Calculated properties

Within GGA-PBEsol, NaCl-type ScSb is found to have a lattice constant a of 5.802 Å, a theoretical density of 5.669 g/cm³, a mean NN distance of 2.901 Å and a mean separation ⟨d⟩ between antimony and its 6 closest neighbors of 2.901 Å. Experiment gives it a = 5.838 Å (diffraction).
ZrSiC$_2$ (No. 156) was studied in GGA-PBE, where its reciprocal of the direction-averaged inverse hole effective mass equals 0.377 m0.
Within GW (G0W0 from PBE), sodium telluride (Na$_2$Te) (No. 225) (at 6 gigapascals) is found to have a theoretical direct band gap of 4.206 eV.
Within GGA-PBEsol, indium aluminum nitride (InAl$_2$N$_3$) (No. 119) (-3% equibiaxial strain in (001)) is found to have an ε$_⊥$ (normal to the (001) plane) of 3.507 %.
magnesium titanium boride (Mg$_3$TiB$_8$) (No. 191) was studied in GGA-PBEsol, where its bulk modulus equals 176 GPa.
Within PET-MAD-S 1.6 (machine-learned potential), Ba (No. 229) (under uniaxial strain of +2.4% in the [111] direction) is found to have a volume per atom of 64.3 Å³/atom. Experiment gives unstrained Ba (Im-3m) a volume of 62.50 Å³/atom (5 K, diffraction).
Within GGA-PBEsol, wurtzite CdTe (No. 186) (at 6 gigapascals) (remark: without LO-TO splitting) is found to have a highest Γ-point phonon frequency of 176 cm⁻¹. As measured, CdTe (F-43m) at ambient pressure has a highest zone-centre phonon of 141 cm⁻¹ (Raman scattering).
the W-Nb compound W$_4$Nb (No. 166) was studied in GGA-PBEsol, where its electronic density of states near the Fermi level (within about 0.2 eV) equals 0.391 states/eV per atom, its G$_H$ equals 135.8 GPa, its Young's modulus (Voigt–Reuss–Hill average) equals 353.2 GPa, its elastic stiffness c11 equals 469.2 GPa, its elastic stiffness c12 equals 199.9 GPa and its elastic stiffness c13 equals 212.5 GPa.
body-centered cubic Sn was studied in DFT-LDA, where its electronic density of states near the Fermi level (within about 0.2 eV) equals 0.561 states/eV per atom, its average v$_F$ equals 15.19 10⁵ m/s and its E − E(diamond structure) equals 49.40 meV per atom.
Ga$_3$As$_2$Sb (No. 119) was studied in PET-OMAD-S (machine-learned potential) (remark: without LO-TO splitting), where its highest Γ-point phonon frequency equals 245 cm⁻¹.
Within B3LYP, stishovite (SiO$_2$) (under uniaxial strain of -1% in the [100] direction) is found to have a theoretical energy band gap of 8.02 eV. In the lab, unstrained SiO2 (P42/mnm) shows an optical gap of 8.75 eV (single crystal, 290 K, optical absorption threshold).
potassium magnesium antimonide (KMgSb) (No. 129) was studied in GGA-PBEsol, where its volume per atom equals 31.3 Å³/atom. Experimentally, it has a volume of 31.65 Å³/atom (diffraction).
NaNCO (No. 160) (+1.5% equibiaxial strain in (0001)) was studied in DFT-LDA, where its volume per atom equals 13.3 Å³/atom. When unstrained NaNCO (R3m) is measured, the volume is 13.93 Å³/atom (diffraction).
Within GGA-PBEsol, the Nb-Ta compound NbTa$_2$ (No. 164) is found to have an elastic stiffness c13 of 158.7 GPa, an elastic stiffness c33 of 285.2 GPa, an elastic stiffness c44 of 63.79 GPa, a direction-averaged Drude plasma frequency of 7.174 eV, an intraband plasma frequency ω$_p$ (E ∥ ab) of 7.081 eV and a c-axis Drude plasma frequency of 7.357 eV.
Within r²SCAN, MoSiC2 (P-4m2) is found to have a lattice constant a of 3.130 Å, a lattice parameter c of 4.793 Å, a theoretical density of 5.236 g/cm³ and a mean NN distance of 1.940 Å.
Within GGA-PBEsol, ordered Sc$_{0.5}$In$_{0.5}$N (No. 115) is found to have a static dielectric constant ε$_0$ of 12.3.
Within r²SCAN, hafnium niobium carbide (HfNbC$_2$) (No. 123) is found to have a lowest ω$_{opt}$(Γ) (< 0 if imaginary) of 187.7 cm⁻¹, an ab-plane electron-phonon resistivity at room temperature of 27.63 μΩ·cm, an e-ph resistivity at room temperature (I ∥ c) of 17.46 μΩ·cm, an EPC constant λ of 0.747 and a conduction-electron mean free path at room temperature of 5.014 nm.
Within WC, perovskite KZnF$_3$ (No. 221) is found to have a volume per atom of 13.4 Å³/atom. When it is measured, the volume is 13.29 Å³/atom (diffraction).
gallium nitride (GaN) (-0.8% equibiaxial strain in (11$\bar{2}$0)) was studied in GFN1-xTB (tight binding), where its energy relative to the unstrained structure equals 1.053 meV per atom and its avg. in-plane stress (+ = tension) equals -1.640 GPa.
the Pt-Ag-Cu compound PtAgCu$_2$ (No. 119) was studied in r²SCAN (remark: without LO-TO splitting), where its highest Γ-point phonon frequency equals 209 cm⁻¹.
LuYO3 (P3m1) (on the lattice of LaYO3) was studied in GGA-PBEsol (remark: without LO-TO splitting), where its highest Γ-point phonon frequency equals 460 cm⁻¹.
Within GGA-PBEsol, Ba$_4$Cl$_5$F$_3$ (No. 215) (remark: doubtful) is found to have a reciprocal of the direction-averaged inverse hole effective mass of 1.848 m0.
Ti (No. 225) was studied in GFN1-xTB (tight binding), where its volume per atom equals 18.4 Å³/atom. As measured, Ti (P63/mmc) has a volume of 17.64 Å³/atom (diffraction).
Within AM05, bcc Na is found to have a volume per atom of 37.2 Å³/atom. In the lab, it shows a volume of 37.71 Å³/atom (5 K, diffraction).